Computed values

Task: estimate the PET-OMat-S (machine-learned potential) result for Ru2BaSiP (I4mm, #107) (remark: without LO-TO splitting).
Answer: top optical phonon 382 cm-1

Q: What does DFT-PBEsol give for Ga2TaSbO8 (Cmmm) (remark: without LO-TO splitting)?
A: The top optical phonon is 818 cm-1.

Task: estimate the DFT-HSE06 result for CrMnAl2 (P4/mmm) (remark: doubtful; without LO-TO splitting).
Answer: top optical phonon 284 cm-1

Task: estimate the PET-MAD-S 1.6 (machine-learned potential) result for bismuth orthoniobate (I41/amd, #141) (remark: without LO-TO splitting).
Answer: top optical phonon 860 cm-1
In the lab, BiNbO4 (Pnna) shows a highest zone-centre phonon of 894 cm⁻¹ (powder, Raman scattering at room temperature).

Task: estimate the DFT-r2SCAN result for ZrV2N (P4/nmm) (remark: without LO-TO splitting).
Answer: top optical phonon 520 cm-1

Task: estimate the DFT-PBEsol result for MoLi2Cu2O4 (C2/m, #12) (remark: without LO-TO splitting).
Answer: top optical phonon 598 cm-1

Q: What does HISS give for Pd6TaMg (P4/mmm, #123) (remark: without LO-TO splitting)?
A: The top optical phonon is 239 cm-1.

Q: What does rev-vdW-DF2 give for Zr2HfS2Se4 (P3m1, #156) (remark: without LO-TO splitting)?
A: The top optical phonon is 312 cm-1.